Simulation summary

r2SCANh run on Si2GeO6 (C222) finished: calculated smallest direct gap = 6.287 eV
HSE06@PBE run on Ge3SiO8 (R-3) finished: calculated smallest direct gap = 3.470 eV
HSE06@PBE run on hexagonal GaB₅N₆ (P-62m), (11-20) plane strained biaxially by -2.4%, remaining dimensions unchanged finished: calculated smallest direct gap = 5.318 eV
B3LYP run on rhombohedral GeSc₂Te₄ (R-3m) finished: calculated smallest direct gap = 1.948 eV
HSE06 run on cubic BaTiO₃ (Pm-3m), same cell size and shape as SrTiO₃ finished: calculated smallest direct gap = 3.316 eV [expt.: unstrained BaTiO3 (Pm-3m): band gap 3.41 eV (thermal gap from high-temperature equilibrium conductivity (above 600 C), conductivity minimum vs PO2)]
HSE06@PBE run on rhombohedral Li₂BiNbO₆ (R3), ε_[0001] = +1.5%, uniaxial finished: calculated smallest direct gap = 3.204 eV
HSE06 run on tetragonal CdTa₂O₆ (P4₂/mnm) finished: calculated smallest direct gap = 4.212 eV
HSE06@PBE run on ordered InSe₀.₅S₀.₅, ultrathin sheet finished: calculated smallest direct gap = 2.661 eV
GW (G₀W₀@PBE) run on rhombohedral SrTiO₃ (R3m), same cell size and shape as BaTiO₃ finished: calculated smallest direct gap = 5.201 eV [expt.: unstrained SrTiO3 (perovskite, Pm-3m): smallest direct gap 3.75 eV (ellipsometry)]
vdW-DF-C09 run on monoclinic SnGe₅Se₆ (Pm), (001) biaxial strain, ε = +0.5% finished: calculated smallest direct gap = 0.228 eV
PBE run on orthorhombic ordered Sn₀.₂₅Ge₀.₂₅Si₀.₅O₂ (Cmm2) finished: calculated smallest direct gap = 2.098 eV
PBE0@PBE run on SnPtS₂Se₂, ultrathin sheet finished: calculated smallest direct gap = 2.712 eV
LDA run on gamma-P3N5 (Imm2), -3.6% uniaxial strain along [001], other dimensions held finished: calculated smallest direct gap = 3.079 eV
LDA run on TiO2 (P3121), +0.75% uniaxial strain along [0001] finished: calculated smallest direct gap = 3.239 eV [expt.: unstrained TiO2 (anatase, I41/amd): smallest direct gap 3.98 eV (experiment quoted from earlier work)]
HSE06@PBE run on trigonal ordered In₀.₅Al₀.₅N (P3m1), (11-20) biaxial strain, ε = +2% finished: calculated smallest direct gap = 1.756 eV [expt.: In0.5Al0.5N (alloy, wurtzite, P63mc): optical gap 2.56 eV (film, sputtered on sapphire, degenerate n-type 10^20-10^21 cm-3, Burstein-Moss shifted)]
r2SCAN+D3(BJ) run on orthorhombic SbSI (Pnma), ε_[001] = +2.25%, uniaxial finished: calculated smallest direct gap = 1.925 eV [expt.: unstrained SbSI (paraelectric, Pnma): smallest direct gap 1.88 eV (along c, 298 K, E parallel to c, absorption edge)]